Calculated properties

Crystal & Space group & System & Functional & Remark & Result & lab value \\
\hline
Al$_{3}$ScO$_{6}$ & Cm & biaxial ε$_{∥}$ = +2.4%, (100) plane & rigid-ion Morse (force field) & - & volume per atom 10.1 Å³ per atom & - \\
alpha-germanium monoselenide & Pnma & uniaxially strained by -4.5% along [001], zero transverse strain & PBE0@PBE & - & calculated energy band gap 1.27 eV & unstrained GeSe (Pnma): band gap = 1.08 eV (powder, optical reflectance) \\
Sn$_{2}$Cu$_{3}$Ag$_{3}$ & Pm & - & PET-OMat-S (machine-learned potential) & - & bulk modulus B 84 GPa & - \\
ordered Mg$_{0.5}$Zn$_{0.5}$O & R$\bar{3}$m & biaxial ε$_{∥}$ = +2.4%, (0001) plane & optB88-vdW & - & energy relative to the unstrained structure 12.31 meV per atom; mean in-plane stress (negative in compression) 8.016 GPa & - \\
LaCeNiO4 & I4mm & +1.5% biaxial strain in the (001) plane & DFT (PBE) & doubtful & a-axis lattice constant 3.803 Å; lattice parameter c 12.93 Å; ρ 7.132 g cm⁻³; ⟨d$_{NN}$⟩ 2.088 Å; shortest O–X distance (X in the first shell) 1.902 Å; largest O–ligand distance in the first coordination shell 2.334 Å & - \\
Mo$_{4}$SSe$_{6}$Te & Pm & - & DFT (LDA) & doubtful & electron band mass 0.79 mₑ & - \\
GaAuNI & R3m & - & DFT (LDA) & doubtful: it relaxed to a cell whose proportions differ from the given one's by over 8% & E$_{f}$ -0.02 eV/atom & - \\
Ge$_{2}$SbScSe$_{5}$ & P3m1 & - & vdW-DF-C09 & - & volume per atom 24.1 Å³ per atom & - \\
NbMo3N4 & P-6m2 & P-6m2 order with 12% unlike pairs & SCAN & - & DOS near E$_{F}$ (about ±0.4 eV) 0.440 states/eV per atom & - \\
ZnSiO3 & C2/m & +2% uniaxial strain along [010] & DFT (PBE) & - & electron band mass 0.31 mₑ & - \\
RbCs$_{2}$F$_{3}$ & I4/mmm & - & DFT (PBEsol) & - & electron band mass 0.42 mₑ & - \\
Zn$_{2}$Mg$_{2}$S$_{3}$Se & P3m1 & - & DFT (PBEsol) & - & calculated direct band gap 1.751 eV & - \\